Calculated properties

[PET-OMat-S (machine-learned potential)] orthorhombic ordered Sn₀.₅Si₀.₅O₂ in Cmmm: mean atomic volume = 10.2 Å^3/atom
[LDA] monoclinic Sn₄SSeTe₂ in Pm: mean atomic volume = 27.3 Å^3/atom
[r2SCAN] orthorhombic ordered SnS₁.₅Se₀.₅ in Imm2, +2.4% strain applied along the [100] axis: mean atomic volume = 24.9 Å^3/atom
[MACE-MPA-0 (machine-learned potential)] tetragonal caesium silver bismuth bromide in P4/mmm, ordering with P4/mmm symmetry, 33% of pairs unlike: mean atomic volume = 40.0 Å^3/atom
[PBE] orthorhombic disilicon dinitride oxide in Cmc2₁, -1.2% equibiaxial strain in (010): mean atomic volume = 12.1 Å^3/atom [measured: unstrained Si2N2O (Cmc21): volume = 11.82 Å³/atom (diffraction)]
[MACE-MPA-0 (machine-learned potential)] orthorhombic ordered TaAs₀.₅P₀.₅ in Imm2: mean atomic volume = 16.5 Å^3/atom
[PBE+D3(BJ)] α-NaS in P-62m: mean atomic volume = 21.6 Å^3/atom [measured: NaS (R-3m): volume = 26.23 Å³/atom (diffraction)]
[PBE] open-framework Si (Si24) in Cmcm: mean atomic volume = 22.0 Å^3/atom [measured: Si (Fd-3m): volume = 20.02 Å³/atom (diffraction)]
[TPSS] tetragonal Sr₃Hf₂SnO₉ in P4/mmm: mean atomic volume = 13.9 Å^3/atom
[PBEsol] TiNbO4 in P-4m2: mean atomic volume = 10.1 Å^3/atom
[PET-OMat-S (machine-learned potential)] cubic NdRh₃C in Pm3̄m, -0.75% equibiaxial strain in (001): mean atomic volume = 15.0 Å^3/atom
[rigid-ion Morse (force field)] ZrTi3O8 in C222, +2.4% biaxial strain in the (100) plane: mean atomic volume = 12.5 Å^3/atom